Simulation summary

hexagonal Co₃U₂Si (P6₃/mmc, #194)
functional: DFT-PBEsol
a-axis lattice constant: 5.037 Å
unit cell dimension c: 7.436 Å
mass density: 13.84 g/cm³
average distance from each atom to its closest neighbor: 2.461 Å
minimum atomic pair distance r_min: 2.362 Å
measured: a = 5.139, c = 7.585 Å (MgZn2 type)

tetragonal ZnCoY₂ (P4/mmm, #123)
functional: DFT (r2SCAN)
a-axis lattice constant: 3.467 Å
unit cell dimension c: 7.074 Å

tetragonal Zn₄Cu₃Ru (P4/mmm, #123)
functional: DFT (r2SCAN)
a-axis lattice constant: 3.929 Å
unit cell dimension c: 6.581 Å

double perovskite La₂MgGeO₆, Au atom occupying a Mg lattice site, 1 in every 7 substituted
functional: DFT (r2SCAN)
a-axis lattice constant: 5.576 Å
unit cell dimension c: 13.34 Å
average of the 6 shortest interatomic distances from the doping site: 2.237 Å
ΔV_atom/V_atom: 2.078 %

NaBS2 (R-3c), Pb substituting for Na, 16.7% Pb
functional: DFT (r2SCAN)
a-axis lattice constant: 15.08 Å
unit cell dimension c: 7.532 Å
average of the 6 shortest interatomic distances from the doping site: 3.050 Å
ΔV_atom/V_atom: 1.301 %

monoclinic Zn₂Cu₄Y₃ (C2/m, #12)
functional: DFT (r2SCAN)
a-axis lattice constant: 10.28 Å
cell length b: 4.288 Å
unit cell dimension c: 8.208 Å
mass density: 6.471 g/cm³
average distance from each atom to its closest neighbor: 2.633 Å
∠(a, c) of the conventional cell: 112.5 deg

Sc2InAl2N5 (I4mm), Ti substituting for Sc (site 2 of 2), 1 in 10
functional: DFT (r2SCAN)
remark: doubtful: the cells may differ in a second way, such as a distortion that only some of them made, so their differences needn't come from the stated change
a-axis lattice constant: 3.131 Å
unit cell dimension c: 21.82 Å
average of the 6 shortest interatomic distances from the doping site: 2.224 Å
ΔV_atom/V_atom: 0.705 %

galena (lead monosulfide) (Fm-3m, #225), W atom occupying a Pb lattice site, 1 in every 16 substituted
functional: DFT (r2SCAN)
a-axis lattice constant: 5.931 Å
average of the 6 shortest interatomic distances from the doping site: 2.576 Å
ΔV_atom/V_atom: -2.155 %

rhombohedral V₂Ta₂PbO₁₁ (R-3m, #166)
functional: hybrid DFT (HSE06)
a-axis lattice constant: 5.551 Å
unit cell dimension c: 27.17 Å
mass density: 5.818 g/cm³
average distance from each atom to its closest neighbor: 1.814 Å
average bond length from Ta to its 6 closest atoms: 1.975 Å

hexagonal Ag₂Mg₃Sr (P6/mmm, #191)
functional: DFT (r2SCAN)
a-axis lattice constant: 6.047 Å
unit cell dimension c: 4.579 Å

rock-salt zirconium(III) nitride (Fm-3m, #225), Ag atom occupying a Zr lattice site, 1 in every 27 substituted
functional: DFT (r2SCAN)
a-axis lattice constant: 4.592 Å
average of the 6 shortest interatomic distances from the doping site: 2.425 Å
ΔV_atom/V_atom: 0.428 %

hexagonal AlCa₃Na₃P₄ (P6₃mc, #186)
functional: DFT (r2SCAN)
a-axis lattice constant: 9.158 Å
unit cell dimension c: 7.024 Å
measured: a = 9.165, c = 7.027 Å (200 K, diffraction)

monoclinic Al₅In₃PAs₇ (Cm, #8)
functional: DFT (r2SCAN)
a-axis lattice constant: 7.110 Å
cell length b: 4.104 Å
unit cell dimension c: 27.05 Å

La2Ni2O5 (C2/c), Au substituting for Ni (6-fold site), 1 in 8
functional: DFT (r2SCAN)
a-axis lattice constant: 7.659 Å
cell length b: 7.770 Å
unit cell dimension c: 7.872 Å
average of the 6 shortest interatomic distances from the doping site: 2.535 Å
ΔV_atom/V_atom: 2.789 %

CuAl2-type iron digermanide, Cu atom occupying a Ge lattice site, 1 in every 16 substituted
functional: DFT (r2SCAN)
a-axis lattice constant: 5.932 Å
unit cell dimension c: 4.874 Å
average of the 15 shortest interatomic distances from the doping site: 2.867 Å
ΔV_atom/V_atom: -0.511 %

Mn3PtN (P-4m2)
functional: DFT (r2SCAN)
a-axis lattice constant: 3.992 Å
unit cell dimension c: 3.927 Å

monoclinic Al₂Ga₃P₅ (C2, #5), Si atom occupying a P lattice site (site 3 of 3), 1 in every 15 substituted
functional: DFT (r2SCAN)
a-axis lattice constant: 12.26 Å
cell length b: 5.456 Å
unit cell dimension c: 8.667 Å
average of the 4 shortest interatomic distances from the doping site: 2.389 Å
ΔV_atom/V_atom: 0.714 %

orthorhombic InScN₂ (Pmma, #51)
functional: DFT (r2SCAN)
a-axis lattice constant: 6.459 Å
cell length b: 3.249 Å
unit cell dimension c: 9.156 Å
mass density: 6.492 g/cm³
average distance from each atom to its closest neighbor: 2.251 Å
minimum atomic pair distance r_min: 2.203 Å

rhombohedral NiPt₈La₃ (R-3m, #166)
functional: DFT (r2SCAN)
a-axis lattice constant: 5.461 Å
unit cell dimension c: 26.31 Å

LaRh6Ge3As (P-6m2)
functional: DFT (r2SCAN)
a-axis lattice constant: 7.169 Å
unit cell dimension c: 3.900 Å

In5Ga3P8 (Cm), Zn substituting for In (site 3 of 5), 1 in 15
functional: DFT (r2SCAN)
a-axis lattice constant: 6.987 Å
cell length b: 4.035 Å
unit cell dimension c: 26.64 Å
average of the 4 shortest interatomic distances from the doping site: 2.363 Å
ΔV_atom/V_atom: -1.193 %

A15 Mo3Al (Pm-3n), Cr substituting for Al, 1 in 8
functional: DFT (r2SCAN)
a-axis lattice constant: 4.946 Å
average of the 12 shortest interatomic distances from the doping site: 2.758 Å
ΔV_atom/V_atom: 0.038 %

tetragonal niobium tetratelluride (NbTe₄) (P4/mcc, #124)
functional: DFT (r2SCAN)
a-axis lattice constant: 6.601 Å
unit cell dimension c: 6.943 Å
mass density: 6.623 g/cm³
average distance from each atom to its closest neighbor: 2.901 Å
minimum atomic pair distance r_min: 2.901 Å
measured: a = 6.494 Å (powder X-ray diffraction)

tetragonal AgPdRb₂F₆ (I4/mmm, #139)
functional: DFT-PBEsol
a-axis lattice constant: 6.110 Å
unit cell dimension c: 8.640 Å

wurtzite-derived β-copper(I) gallium oxide, Al atom occupying a Ga lattice site, 1 in every 8 substituted
functional: DFT (r2SCAN)
a-axis lattice constant: 5.332 Å
cell length b: 6.479 Å
unit cell dimension c: 5.406 Å
average of the 4 shortest interatomic distances from the doping site: 1.773 Å
ΔV_atom/V_atom: -0.799 %

tetragonal Ag₈As (I4/mmm, #139), Pd atom occupying an Ag lattice site (next to 10 Ag and 2 As), 1 in every 24 substituted
functional: DFT (r2SCAN)
a-axis lattice constant: 8.714 Å
unit cell dimension c: 4.118 Å
average of the 12 shortest interatomic distances from the doping site: 2.879 Å
ΔV_atom/V_atom: -0.568 %

PrPd3S4 (Pm-3n), Y substituting for Pr, 1 in 4
functional: DFT-PBEsol
a-axis lattice constant: 6.616 Å
average of the 8 shortest interatomic distances from the doping site: 2.832 Å
ΔV_atom/V_atom: -0.201 %

ilmenite-type magnesium metagermanate (R-3, #148), Mn atom occupying a Mg lattice site, 1 in every 8 substituted
functional: DFT (r2SCAN)
a-axis lattice constant: 4.955 Å
unit cell dimension c: 13.81 Å
average of the 6 shortest interatomic distances from the doping site: 2.163 Å
ΔV_atom/V_atom: 0.989 %

ThSi2-type yttrium disilicide (I4₁/amd, #141), La atom occupying an Y lattice site, 1 in every 10 substituted
functional: DFT (r2SCAN)
a-axis lattice constant: 4.033 Å
unit cell dimension c: 14.33 Å
average of the 12 shortest interatomic distances from the doping site: 3.139 Å
ΔV_atom/V_atom: 1.315 %

monoclinic Ga₄In₁₁CdAs₁₂Sb₄ (Cm, #8)
functional: DFT (r2SCAN)
a-axis lattice constant: 15.07 Å
cell length b: 17.01 Å
unit cell dimension c: 8.686 Å

triclinic Ga₆N₂PAs₃ (P1, #1), C atom occupying a N lattice site (site 2 of 2), 1 in every 4 substituted
functional: DFT (r2SCAN)
a-axis lattice constant: 3.647 Å
cell length b: 6.483 Å
unit cell dimension c: 9.900 Å
average of the 4 shortest interatomic distances from the doping site: 2.020 Å
ΔV_atom/V_atom: 0.081 %

CaMgPd2Ga2 (P-3m1), Au substituting for Pd, 1 in 12
functional: DFT (r2SCAN)
a-axis lattice constant: 4.382 Å
unit cell dimension c: 6.895 Å
average of the 7 shortest interatomic distances from the doping site: 2.785 Å
ΔV_atom/V_atom: 0.500 %